Calculated properties

Q: What does PBE+D3 give for K4Cl3Br (space group R-3m) (+2% isotropic strain within the (0001) plane)?
A: The cell volume per atom is 35 Å³ per atom.

Q: What does revPBE give for BiVO4 (space group Cmmm)?
A: The cell volume per atom is 13 Å³ per atom.
Experimentally, BiVO4 (Pbcn) has a volume of 13.46 Å³/atom (diffraction).

Task: estimate the LDA result for layered hexagonal ScN.
Answer: cell volume per atom 13 Å³ per atom
Experimentally, ScN (Fm-3m) has a volume of 10.94 Å³/atom (diffraction).

Task: estimate the PET-OMat-S (machine-learned potential) result for scheelite CaWO4 (-3% isotropic strain within the (001) plane).
Answer: cell volume per atom 13 Å³ per atom
As measured, unstrained CaWO4 (I41/a) has a volume of 13.02 Å³/atom (298 K, diffraction).

Q: What does LDA give for WTiS2Se2 (space group P-6m2)?
A: The cell volume per atom is 19 Å³ per atom.

Task: estimate the SevenNet-0+D3(BJ) (machine-learned potential) result for CuAu-ordered AlGaAs2 (space group P-4m2) (+3% isotropic strain within the (110) plane).
Answer: cell volume per atom 23 Å³ per atom

Q: What does CHGNet 0.3.0 (machine-learned potential) give for HgZnSSe (space group R3m)?
A: The cell volume per atom is 25 Å³ per atom.

Q: What does PBEsol give for PbZrO3 (space group Amm2)?
A: The cell volume per atom is 14 Å³ per atom.
In the lab, it shows a volume of 14.36 Å³/atom (diffraction).

Task: estimate the PBE+U result for K3NiV2O8 (space group P-3m1).
Answer: cell volume per atom 16 Å³ per atom

Q: What does PET-OMat-S (machine-learned potential) give for S (space group P3121)?
A: The cell volume per atom is 34 Å³ per atom.
Measurements on S (Fddd) find a volume of 25.76 Å³/atom (298 K, diffraction).

Task: estimate the PBE result for Al2In2BiAs2Sb (space group Pmm2) (-3% axial strain in the [010] direction).
Answer: cell volume per atom 30 Å³ per atom

Q: What does PBE give for hexagonal close-packed Ta?
A: The cell volume per atom is 19 Å³ per atom.
Experimentally, Ta (P-421m) has a volume of 18.44 Å³/atom (295 K, diffraction).

Q: What does PBE+D3 give for AlBNP (space group P3m1)?
A: The cell volume per atom is 11 Å³ per atom.

Q: What does PBE give for HfNb2O6 (space group C222)?
A: The cell volume per atom is 24 Å³ per atom.

Q: What does rev-vdW-DF2 give for L10 CoNi?
A: The cell volume per atom is 11 Å³ per atom.

Task: estimate the PBE result for CoAl (space group R-3m) (-1% biaxial strain in the (0001) plane).
Answer: cell volume per atom 13 Å³ per atom